In4NP2As (Pmm2) | optB88-vdW | theoretical bandgap 0.00 eV
Mg3TiAg4 intermetallic (#123) | HSE06 | theoretical bandgap 0.00 eV
Li2S (Pnma), -1.5% biaxial strain in the (100) plane | DD-r2SCANH | theoretical bandgap 5.93 eV
ordered PtI1.25Br0.75 (#1) | HSE06 | theoretical bandgap 2.22 eV
WTa2CN2 (#38) | r2SCAN | theoretical bandgap 0.00 eV
titanium aluminum carbide TiAlC (#129) | TM | theoretical bandgap 0.00 eV
magnesium mercury zinc selenide MgHg2ZnSe4 (#160), uniaxial [0001] strain of +0.8% | rVV10 | theoretical bandgap 0.00 eV
NiAs-type TiAs (P63/mmc), at 6 GPa | vdW-DF3-opt1 | theoretical bandgap 0.00 eV
lanthanum cobalt aluminum germanide LaCoAl4Ge2 (#166) | HSE12 | theoretical bandgap 0.00 eV
Ba2CaS3 (Immm), on the lattice of Ba2SrS3 | PBEsol | theoretical bandgap 2.07 eV
VAg2PO6 (#12) | HSE06 | theoretical bandgap 3.26 eV
cesium rubidium tin fluoride CsRbSn2F6 (#38) | GW (G₀W₀@r2SCAN) | theoretical bandgap 4.47 eV
AuGeAs (#160) | PBE0 | theoretical bandgap 1.66 eV
Cs2TeI6 (cesium hexaiodotellurate) (#225) | PBEsol | theoretical bandgap 1.14 eV [measured: optical gap = 1.59 eV (UV-vis reflectance)]
ordered Si0.5Ge0.5 (#187) | WC | theoretical bandgap 0.25 eV [measured: Si0.5Ge0.5 (alloy, amorphous): optical gap = 1.43 eV (film, hydrogenated a-Si,Ge:H, about 50 at.% Ge, magnetron sputtered, Tauc plot)]
bromellite (beryllia), uniaxial [11-20] strain of +1% | HSE06 | theoretical bandgap 9.44 eV [measured: unstrained BeO (P63mc): band gap = 10.59 eV (ground-state structure, not zinc-blende)]